First-principles data

crystal; symmetry; case; theory; remark; net moment [μB/atom]; expt.
NiPdCoFe; No. 47; -; PBEsol; -; 1.38; Fe0.25Co0.25Ni0.25Pd0.25 (alloy, Fm-3m): saturation moment per atom 1.478 μB (magnetization isotherm at 50 K)
Cu3Pt2Ir; No. 156; -; AM05; -; 0.08; -
VMoS2TeSe; No. 156; 2 + 2 superlattice; PBE+D3(BJ); -; 0.13; -
NiMnAl2; No. 123; -; PBE+D2; -; 0.54; Ni0.5Mn0.5Al (alloy, Pm-3m): saturation moment per atom 0.385 μB (4 K, vibrating sample magnetometry)
FeCoNi2B4; Pmm2; 1 + 1 superlattice; SCAN; -; 0.24; -
SnFeTi; No. 216; -; LDA; -; 0.43; -
CoNiPtCu3; P3m1; 1 + 1 superlattice; WC; -; 0.38; -
VTe2; -; two-dimensional (2D) nanosheet, two layers, turned 180°, Te over Te; LDA; -; 0.05; -
AlCo2Ti; No. 123; -; revPBE; -; 0.27; AlCo2Ti (Heusler): saturation moment per atom 0.185 μB
NiPtCoFe; No. 47; -; r²SCAN; -; 1.50; Fe0.25Co0.25Ni0.25Pt0.25 (alloy, Fm-3m): saturation moment per atom 1.464 μB (magnetization isotherm at 50 K)
Ni2Pt2Co; No. 160; -; PBEsol; -; 0.73; -
Bi2MnTe4; -; two-dimensional (2D) nanosheet, two layers, turned 180°, Te over Te; HSE03; -; 0.71; -
AuCoFe2; No. 47; -; PBE; -; 1.76; -
NiCoHf; No. 115; 2 + 2 superlattice; PBEsol; -; 0.14; -
Fe2PtNi; No. 123; 1 + 1 superlattice; LDA (VWN); -; 1.62; -
Ag2MnCoO4; P-6m2; 2 + 2 superlattice; PBEsol; -; 0.28; -
ordered FeSe0.5Te0.5; No. 187; -; RPBE; -; 1.15; -
NiCoRu; No. 156; -; PBEsol; -; 0.68; -
CoFe6Mn; No. 38; -; PBE; -; 2.01; -
CoPdNi; P3m1; -; SCAN; -; 0.99; -
FeMnS2O8; No. 38; 2 + 2 superlattice; PBE+U; -; 0.75; -
Ni2PtPdFe4; No. 123; 1 + 1 superlattice; LAK; -; 1.75; -
Sr2MnWO6; Fm-3m; -; RPBE; -; 0.35; -
TiCrCoNiSb2; R3m; 1 + 1 superlattice; LDA; -; 0.50; -
Co3N; No. 182; -; PBEsol; -; 0.61; -
SnVSe2S2; No. 6; 1 + 1 superlattice; PBE+D3(BJ); -; 0.13; -
Ni2Mn2SeSTe2; No. 156; 1 + 1 superlattice; HSE03; doubtful; 0.75; -
GdC; No. 225; -; WC; -; 3.42; -
AlNiCuTi; No. 99; -; PBE; -; 0.13; -
MnS2; -; sheet; r²SCAN; not the ground state; 1.00; -
CoFeB2; No. 57; 2 + 2 superlattice; PBE; not the ground state; 0.25; -
CuPtCo; No. 44; -; LAK; -; 0.80; -